DFT results

With r2SCAN, we obtain for monoclinic chromium monogermanide (CrGe) (C2/m, monoclinic) a net moment of 0.00 μB per atom. With r2SCAN+rVV10, we obtain for monoclinic Cs2CeAt6 (C2/m, monoclinic) a net moment of 0.00 μB per atom. Calculations on monoclinic La2Ni5B4 (C2/m, monoclinic) with r2SCAN yield an energy of formation of -0.48 eV per atom. Calculations on orthorhombic U2Si (Cmcm, orthorhombic) with r2SCAN yield a volume of 19.9 Å³ per atom. With r2SCAN+rVV10, we obtain for monoclinic K2(SO3F)(HSO4)·2H2O (Pc, monoclinic) a calculated band gap of 5.82 eV. With PBE, we obtain for rhombohedral (H3O)CaF3 (R3c, rhombohedral) an energy of formation of -2.26 eV per atom. With r2SCAN, we obtain for Mn5RuO8 (C2/m) a density of 5.37 g/cm³, an energy above competing phases of 62 meV/atom and a cohesive energy of 5.08 eV/atom. With PBE, we obtain for La4Os3 (I-43d) a density of 10.48 g/cm³, an energy above competing phases of 291 meV/atom and a cohesive energy of 5.86 eV/atom. In experiments on Sr(ClO2)2 (Ccce), the volume is 16.28 Å³/atom (293 K, diffraction). Calculations on orthorhombic strontium chlorite (Sr(ClO2)2) (Ccce, orthorhombic) with r2SCAN+rVV10 yield a volume of 15.4 Å³ per atom. With PBE, we obtain for orthorhombic CsNaCl2 (Fddd, orthorhombic) a calculated band gap of 4.42 eV. With HSE06, we obtain for rhombohedral PtICl (R-3m, rhombohedral) a calculated least direct gap of 2.23 eV. With r2SCAN, we obtain for C7H5N3S2 (P1) an energy of formation of 0.19 eV per atom. Calculations on tetragonal KLaH3 (P4/nmm, tetragonal) with PBE yield a density of 3.58 g/cm³, an energy above competing phases of 175 meV/atom, a cohesive energy of 2.67 eV/atom and a states at Fermi level of 0.46 per eV per atom. With r2SCAN, we obtain for AgNiCl3 (R-3) a volume of 20.8 Å³ per atom. With HSEsol, we obtain for cesium silver antimony chloride double perovskite an energy of formation of -1.41 eV per atom. Calculations on cubic LiCaAuGe (F-43m, cubic) with r2SCAN yield an energy of formation of -0.55 eV per atom. Calculations on tetragonal Ba2LaTaO6 (I4/m, tetragonal) with HSE06 yield a calculated least direct gap of 5.23 eV, a density of 7.13 g/cm³ and an energy above competing phases of -11 meV/atom. Calculations on orthorhombic Mg2ZnP2 (Pbcn, orthorhombic) with r2SCAN yield an energy of formation of -0.56 eV per atom. Experiment gives Zr2Fe (I4/mcm) a band gap of 0 eV (a metal, no gap). Calculations on tetragonal Zr2Fe (I4/mcm, tetragonal) with PBE yield a calculated band gap of 0.00 eV. With the Bethe-Salpeter equation (on r2SCAN's bands), we obtain for triclinic NbTe2Br6 (P-1, triclinic) (gap: HSE06) a separation of the lowest singlet from the first that isn't dark of 0.000 meV. Measurements on LiPO3 (P21/c) find a volume of 11.91 Å³/atom (diffraction). Calculations on triclinic lithium metaphosphate (LiPO3) (P-1, triclinic) with HSE06 yield a volume of 11.3 Å³ per atom. With r2SCAN, we obtain for tetragonal YSc2ZrN4 (I4/mmm, tetragonal) a volume of 12.3 Å³ per atom. Calculations on MgGa2Se4 (I-4) with r2SCAN yield an electronic permittivity by r2SCAN of 5.92. With HSE06, we obtain for orthorhombic cesium tetrachloromercurate (Cs2HgCl4) (Ama2, orthorhombic) a calculated least direct gap of 4.44 eV. Calculations on orthorhombic LiCrSe2 (Cmmm, orthorhombic) with r2SCAN yield a volume of 18.5 Å³ per atom. Calculations on perovskite LuGaO3 (Pnma) with HSE06 yield a calculated least direct gap of 5.74 eV. Calculations on cubic ZrNi4Sb (F-43m, cubic) with r2SCAN yield a bulk modulus of 178 GPa. With r2SCAN+U, we obtain for rhombohedral tricalcium tungstate (Ca3WO6) (R-3, rhombohedral) an energy above competing phases of -58 meV/atom. With HSE06, we obtain for BiHfO3F (Pc) an energy of formation of -2.63 eV per atom. Calculations on CsCu2I3 (Cmcm) with r2SCAN+rVV10 yield an energy of formation of -0.72 eV per atom. Experimentally, SrPbO3 (Pnma) has a formation enthalpy of -949.4 kJ/mol (powder, 298.15 K, isoperibol solution calorimetry in 6M HCl). With r2SCAN, we obtain for orthorhombic strontium plumbate (Pnma, orthorhombic) an energy of formation of -1.93 eV per atom. Experimentally, KHgAs (P63/mmc) has a volume of 29.24 Å³/atom (diffraction). With r2SCAN, we obtain for hexagonal KHgAs (P63/mmc, hexagonal) a volume of 29.9 Å³ per atom.